First-principles data

hybrid DFT (HSE06) gives TaNb2Cr2N5 [Imm2] a V/N of 9.9 Å^3/atom.
CHGNet 0.3.0 (machine-learned potential) gives tetragonal CaPt<sub>2</sub>AlSn [P4/nmm] (+1% axial strain in the [110] direction) a V/N of 20.7 Å^3/atom.
DFT (PBEsol) predicts that Cu2As2O7 [C2/m] (-1.6% uniaxial strain along [001]) has a V/N of 12.4 Å^3/atom. Experiment gives unstrained Cu2As2O7 (C2/c) a volume of 12.40 Å³/atom (293 K, diffraction).
PET-OMat-S (machine-learned potential) gives PtCd3 [I4/mmm] a V/N of 19.2 Å^3/atom.